{"compound": "Hg2SeTe", "space_group": "P3m1", "method": "PBE", "wavenumber of the lowest-lying optical phonon at the Brillouin zone centre (negative if imaginary) [cm⁻¹]": 19.20}
{"compound": "HfSnSe4", "space_group": "P2/m", "method": "LDA", "density of states N(E) averaged over approximately EF ± 0.2 eV [states/eV per atom]": 0.248}
{"compound": "SnGeBi4Se8", "space_group": "C2/m", "method": "rev-vdW-DF2", "remark": "doubtful: the gap is so narrow that the bands may be inverted", "hole conductivity effective mass (directional harmonic mean) [m_0]": 0.157}
{"compound": "EuAl4", "space_group": "I4/mmm", "method": "PBE", "net magnetic moment μ [Bohr magnetons per atom]": 1.39, "observed": "saturation moment per atom 1.36 μB (tetragonal BaAl4-type, single crystal, in a saturating field, 2 K, magnetisation versus field)"}
{"compound": "In3N2Sb", "space_group": "I-4m2", "method": "PBE", "calculated electronic band gap [eV]": 0.00}
{"compound": "Mn6PtNi", "space_group": "P4/mmm", "method": "MACE-MPA-0 (machine-learned potential)", "formation energy [eV per atom]": -0.12}
{"compound": "Pb5SnSe6", "space_group": "P2/m", "method": "r²SCAN", "cell parameter a [Å]": 7.538, "cell length b [Å]": 4.351, "lattice parameter c [Å]": 10.66, "crystallographic density Dx [g/cm^3]": 7.736, "mean nearest-neighbour (NN) spacing [Å]": 3.062, "conventional-cell β [°]": 90.02}
{"compound": "TaNbN2", "space_group": "C2", "system": "-3.6% uniaxial strain along [100], other dimensions held", "method": "revTPSS", "hole conductivity effective mass (directional harmonic mean) [m_0]": 0.761, "ΔE vs. the undeformed cell [meV per atom]": 34.24, "uniaxial stress (+ tensile, − compressive) [GPa]": -28.82}
{"compound": "Ca3PSb", "space_group": "Pmm2", "system": "-2.25% biaxial strain in the (010) plane", "method": "r2SCAN+D3(BJ)", "volume per atom [Å³/atom]": 33.0}
{"compound": "Cd2Zn2S3Se", "space_group": "P3m1", "system": "+1.5% biaxial strain in the (0001) plane", "method": "HSE06@PBE", "calculated electronic band gap [eV]": 1.77}
{"compound": "In2GaAlO6", "space_group": "R3", "method": "LDA", "calculated electronic band gap [eV]": 2.05}
{"compound": "Sc3InAl2N6", "space_group": "C2", "system": "-3% uniaxial strain along [001]", "method": "PBEsol", "CBM effective mass [m_0]": 0.45}